{"compound": "ordered Ga₀.₅Al₀.₅N", "space_group": "Cm", "method": "DFT (PBEsol)", "lattice parameter a [Å]": 16.33, "b-axis lattice constant [Å]": 3.147, "unit-cell parameter c [Å]": 5.096}
{"compound": "AuIn₂", "space_group": "Fm3̄m", "system": "Ag_Au, 12.5% Ag", "method": "DFT (PBEsol)", "lattice parameter a [Å]": 6.528, "average distance from the dopant site to its 8 nearest neighbors [Å]": 2.827, "relative change in volume per atom [%]": 0.205}
{"compound": "AlCl₃", "space_group": "C2/m", "method": "r2SCAN+D3(BJ)", "lattice parameter a [Å]": 5.927, "b-axis lattice constant [Å]": 10.26, "unit-cell parameter c [Å]": 6.146, "density [g/cc]": 2.496, "average nearest-neighbor distance ⟨d_NN⟩ [Å]": 2.321, "lattice angle β of the conventional cell [degrees]": 108.3, "observed": "a = 5.914, b = 10.234, c = 6.148 Å (diffraction structure refinement, on the paper's own axes), density 2.44 g/cm³ (288 to 298 K)"}
{"compound": "ordered Mg₀.₅Zn₀.₅SnO₃", "space_group": "R3", "system": "Al_Zn, 1 in 4", "method": "DFT (PBE)", "lattice parameter a [Å]": 5.350, "unit-cell parameter c [Å]": 14.23, "average distance from the dopant site to its 3 nearest neighbors [Å]": 1.943, "relative change in volume per atom [%]": -0.508}